Calculated properties

compound, space group, case, measured, method, remark, result
CoNiGeSi, "Pmn21, orthorhombic", -2.25% axial strain in the [100] direction, -, CHGNet 0.3.0 (machine-learned potential), -, volume 12.7 Å³/atom
γ''-iron mononitride, -, "biaxial ε∥ = +1.5%, (001) plane", unstrained FeN (F-43m): volume = 9.99 Å³/atom (diffraction), GGA-PBE, -, volume 9.6 Å³/atom
FeSi-type osmium monosilicide, "P213, cubic", "biaxial ε∥ = -1%, (111) plane", "unstrained OsSi (cubic FeSi type, P213): band gap = 0.34 eV (300 K)", GGA-PBEsol, -, computed band gap 0.46 eV
LuAl3O6, "R3, rhombohedral", "biaxial ε∥ = +0.75%, (11-20) plane", -, PBE+D3, -, mean electron effective mass 0.36 m_e
NaLiTaNbO6, "C2, monoclinic", -, -, GGA-PBE, without LO-TO splitting, highest zone-center phonon frequency 746 cm-1
Ti3InN4, "Pm-3m, cubic", -, -, PET-OMAD-S (machine-learned potential), -, volume 10.2 Å³/atom
In4GaAs2Sb3, "I-4m2, tetragonal", -, -, r²SCAN, -, computed band gap 0.00 eV
ScTaInC, "P-6m2, hexagonal", ordered P-6m2 structure with 0% unlike-atom pairs, -, GGA-PBE, -, volume 17.1 Å³/atom